Computed values

Within PBEsol, the (100) face of PtPdSi2 (No. 31) (5.3 Å thick film) is found to have a surface energy of 1.65 J/m². Within PBEsol+D3(BJ), the (11-20) surface of CuPt-ordered InAlP2 (R3m) (6.1 Å film) is found to have a surface energy of 1.12 J/m². Within PET-MAD-S 1.6 (machine-learned potential), the (001) face of galena (lead sulfide) (5.9 Å thick film) is found to have a surface energy of 0.13 J/m². Within LDA, the (010) face of PdPTe (No. 8) (3.6 Å thick film) is found to have a surface energy of 0.57 J/m². Within PET-OMat-S (machine-learned potential), the (010) face of CsRbLu2Se4 (No. 12) (8.4 Å thick film) is found to have a surface energy of 0.37 J/m². The (110) face of Ru2PtNi2Al5 (No. 123) (8.5 Å thick film) was studied in PBEsol, where its surface energy equals 1.91 J/m². Within SevenNet-l3i5 (machine-learned potential), the (001) face of β-NbNO (5.1 Å thick film) is found to have a surface energy of 0.96 J/m². The (100) face of MnGaGe (No. 129) (5.9 Å thick film) was studied in PBE, where its surface energy equals 1.14 J/m². The (110) surface of Mo (Im-3m) (13.4 Å film) was studied in MACE-MPA-0 (machine-learned potential), where its surface energy equals 2.75 J/m². In the lab, Mo (Im-3m) shows a mean surface energy of 3 J/m². The (101) face of dicobalt boride (No. 140) (4.8 Å thick film) was studied in SevenNet-0 (machine-learned potential), where its surface energy equals 2.46 J/m². Within LDA, the (11-20) face of hexagonal zinc telluride (No. 186) (8.5 Å thick film) is found to have a surface energy of 0.38 J/m². As measured, ZnTe (F-43m) has a surface energy of 0.56 J/m² ((110) face, fracture energy, fracture experiments). The (001) face of Ni3Al4 (No. 12) (13.7 Å thick film) was studied in PBE, where its surface energy equals 1.40 J/m². Within PET-MAD-S 1.6 (machine-learned potential), the (001) face of CrB-type scandium monosilicide (12.7 Å thick film) is found to have a surface energy of 1.48 J/m². The (001) face of lacunar spinel Mo4GaS8 (No. 216) (9.7 Å thick film) was studied in SevenNet-0 (machine-learned potential), where its surface energy equals 0.34 J/m². Within r2SCAN, the (100) face of Ga2NAs (No. 31) (5.4 Å thick film) is found to have a surface energy of 0.81 J/m². Within PET-OMat-S (machine-learned potential), the (10-10) face of L11 CoPt (4.7 Å thick film) is found to have a surface energy of 1.97 J/m².